r2SCAN predicts that P3N5 (Pna21) has a net spin moment of 0.00 μ_B/atom. r2SCAN+rVV10 predicts that N6P3Ti (No. 4) has a net spin moment of 0.00 μ_B/atom. r2SCAN predicts that BLaNi (No. 12) has a net spin moment of 0.00 μ_B/atom. r2SCAN gives HfRu3 (No. 221) a net spin moment of 0.00 μ_B/atom. r2SCAN+rVV10 gives As2CaSb (No. 2) a net spin moment of 0.00 μ_B/atom. r2SCAN gives C9Co2LiTi9 (No. 123) (remark: the magnetic order is undecided) a net spin moment of 0.00 μ_B/atom. r2SCAN predicts that Mn7Zr6 (No. 12) (remark: the magnetic order is undecided) has a net spin moment of 0.53 μ_B/atom. r2SCAN gives Li3N (P6/mmm) a net spin moment of 0.00 μ_B/atom. r2SCAN gives Al3InN4 (No. 8) a net spin moment of 0.00 μ_B/atom. r2SCAN+rVV10 predicts that H4O4OsTh3 (No. 123) has a net spin moment of 0.00 μ_B/atom. r2SCAN gives MnPtSi (No. 189) a net spin moment of 0.00 μ_B/atom. When MnPtSi (Pnma) is measured, the saturation moment per atom is 0.9667 μB (powder, in a saturating field, 1.8 K, SQUID magnetometry). r2SCAN predicts that BaAg4O3 (P4/mmm) has a net spin moment of 0.00 μ_B/atom.